DFT results

crystal  space group  theory  remark  result  measured
Ge$_2$SeBr$_2$  R-3m, No. 166  hybrid DFT (HSE06)  -  theoretical least direct gap 1.51 eV  -
Ba3GeO  P63/m  hybrid DFT (HSE06)  -  theoretical least direct gap 1.13 eV; density 5.32 g/cm³  Ba3GeO (Pnma): optical gap 0.58 eV (at an unstated temperature, by diffuse reflectance, on a polycrystal)
CaBi2Br2  P-3m1  r2SCAN+rVV10  -  theoretical least direct gap 0.84 eV  -
Pb(NO3)F  Amm2  hybrid DFT (HSE06)  -  theoretical least direct gap 4.54 eV  -
monoclinic HfO2  P21/c  hybrid DFT (HSE06)  -  theoretical least direct gap 5.79 eV  smallest direct gap 5.61 eV (monoclinic, powder, 300 K, diffuse reflectance)
LiSrBiSe$_3$  Imm2, No. 44  hybrid DFT (HSE06)  -  theoretical least direct gap 1.36 eV  -
scheelite-type HoCrO$_4$  -  hybrid DFT (HSE06)  4f levels left out  theoretical least direct gap 1.89 eV  -
RbSn2F5  I4/mmm  hybrid DFT (HSE06)  -  theoretical least direct gap 4.22 eV  -
GaGeSe  P-3m1  hybrid DFT (HSE06)  -  theoretical least direct gap 0.99 eV  -
AlVO4  P3121  DFT-PBEsol  -  theoretical least direct gap 3.53 eV  -
NaLi3TiSe4  P-43m  hybrid DFT (HSE06)  -  theoretical least direct gap 3.40 eV  -
In$_2$ZrBr$_6$  I4/m, No. 87  hybrid DFT (HSE06)  -  theoretical least direct gap 3.24 eV  -